{"formula": "Ba6S20Sn7", "sg": "C2/c", "xc": "r²SCAN+rVV10", "cell volume per atom [Å³ per atom]": 27, "measured": "volume 27.28 Å³/atom (293 K, diffraction)"}
{"formula": "PdRhS2Se2", "sg": "Pca21", "xc": "r²SCAN", "cell volume per atom [Å³ per atom]": 19}
{"formula": "BInO3", "sg": "R3", "xc": "r²SCAN", "cell volume per atom [Å³ per atom]": 11, "measured": "BInO3 (R-3c): volume 10.36 Å³/atom (296 K, diffraction)"}
{"formula": "CsHf4Si10Te2Ti2", "sg": "P-4m2", "xc": "r²SCAN+rVV10", "cell volume per atom [Å³ per atom]": 18}
{"formula": "BaS6Sc2Zr", "sg": "C2/m", "xc": "r²SCAN+rVV10", "cell volume per atom [Å³ per atom]": 26}
{"formula": "BaGeO3", "sg": "P21/c", "xc": "r²SCAN", "cell volume per atom [Å³ per atom]": 18}
{"formula": "K3O4Pt", "sg": "C2/m", "xc": "r²SCAN", "cell volume per atom [Å³ per atom]": 19}
{"formula": "NSb3Th", "sg": "P4/nmm", "xc": "r²SCAN+rVV10", "cell volume per atom [Å³ per atom]": 25}